[r2SCAN] NiSi (Pmmn), (100) surface, 8.9 Å film (remark: doubtful: it includes the strain energy of another functional's geometry): γ_surf = 1.62 J/m²
[PBEsol] cubic PdYGe (F-43m) (remark: doubtful: it includes the strain energy of another functional's geometry): formation energy per atom = -0.78 eV/atom
[PBEsol] C14 Ni3W2Si(10-10) slab, 12.3 Å thin film: E_vac − EF = 4.38 eV
[TPSS] rhombohedral SnSb2Te4 (R-3m) (remark: doubtful: it includes the strain energy of another functional's geometry): formation energy per atom = -0.18 eV/atom; vs experimental value: formation enthalpy = -143.6 kJ/mol (298 K, EMF measurements)
[PBEsol] trigonal TiSiC2 (P3m1), P_C (site 6 of 8), 1 in every 24 substituted: net spin magnetisation per cell = 1 μB, maximum site-projected spin moment = 0.117 μB
[r2SCAN] monoclinic HgCd3S4 (Cm): lattice parameter a = 15.39 Å, unit-cell parameter b = 4.178 Å, unit-cell edge length c = 7.226 Å, mass density = 5.391 g/cm³, average nearest-neighbour interatomic distance = 2.549 Å, mean Hg–neighbor distance (4 nearest neighbors) = 2.569 Å
[revTPSS] tetragonal PbSnSi2Ge4 (I-4), Si_i×, vs. pure elements, 32 atoms/cell (remark: doubtful: it includes the strain energy of another functional's geometry): energy of formation = 2.33 eV
[PBE] monoclinic Zn3MgO4 (Pm), N_O (site 4 of 8), doped with 6.25% nitrogen (remark: doubtful): calculated largest spacing between adjacent energy levels near the Fermi level = 0.942 eV; vs experimental value: Zn3MgO4 (alloy, P63mc): band gap = 3.83 eV (film, optical absorption)
[HSE06@PBE] Na2SO4 (V), (001) face, 9.4 Å thin film: calculated energy band gap = 6.40 eV
[r2SCAN] monoclinic Al3Sc5N8 (C2/m), v_Al× (site 2 of 2), calculated in a cell of 32 atoms (remark: doubtful: the moment doesn't fit the electron count, so bands are partly filled on this k-mesh): net spin magnetisation per cell = 1.699 μB, maximum site-projected spin moment = 0.231 μB
[r2SCAN] hexagonal AlBaSi (P-6m2): atomic volume = 27.8 Å³ per atom
[PBEsol] TiSi2-type TiGe2(001) slab, 6.5 Å thin film: E_vac − EF = 4.14 eV
[PBE] orthorhombic MnP (Pnma), (100) surface, 5.2 Å film: electronic DOS in a window of about ±0.2 eV centered on the Fermi energy = 0.742 states/eV per atom, spin polarization around the Fermi energy = -35.47 %, maximum site-projected spin moment = 2.562 μB
[HSE06] AlN, C_N, 25% C-doped, under -0.5% (0001) epitaxial strain: calculated largest spacing between adjacent energy levels near the Fermi level = 2.649 eV, calculated highest occupied to lowest unoccupied eigenvalue gap = 0.000 eV; vs experimental value: undoped AlN (P63mc): band gap = 6.02 eV
[PBE] monoclinic ScBiSb2Se2Te4 (Pm): formation energy per atom = -0.49 eV/atom
[PBE] α-MnTe (P63/mmc) (remark: not the ground state): lattice parameter a = 4.228 Å, unit-cell edge length c = 5.925 Å, mass density = 6.607 g/cm³, average nearest-neighbour interatomic distance = 2.856 Å, minimum interatomic distance = 2.856 Å; vs experimental value: a = 4.143 Å (α, NiAs type, 293 K), density = 6.14 g/cm³ (α, NiAs type, from older lattice constants, X-ray lattice constants)
[PBEsol] rhombohedral Ag3SBr (R3), As_S, 1 in every 7 substituted: energy of substitution = 1.34 eV
[PBE] HfO2 (Pbca), neutral O interstitial, 24-atom cell: largest displacement magnitude among host-lattice atoms = 0.736 Å
[PBE] tetragonal Be2Li2GeS (P4mm), Be_Ge×, calculated in a cell of 24 atoms: mean outward displacement of first-shell atoms from the defect site = -0.080 Å, largest displacement magnitude among host-lattice atoms = 0.097 Å
[HSE06@PBE] orthorhombic RuTe2(010) slab, 6.4 Å thin film: VBM depth below vacuum = 5.09 eV
[PBE] In2Al3P2As3 (R3m), (11-20) surface, 4.1 Å film: average nearest-neighbour interatomic distance = 2.414 Å, z_max − z_min of the slab's atomic positions = 2.944 Å, minimum interatomic distance = 2.307 Å
[PET-OMat-S (machine-learned potential)] monoclinic Ti2ZrHfGe2Si6 (C2): bulk modulus K = 124 GPa
[rigid-ion Morse (force field)] orthorhombic TiZrO4(110) slab (Pmc21), 7.1 Å thin film: γ_surf = 0.82 J/m²
[LDA] AuIn2 (Fm-3m), (110) surface, 11.6 Å film: calculated energy band gap = 0.00 eV; vs experimental value: bulk AuIn2 (Fm-3m): band gap = 0 eV (a metal, no gap)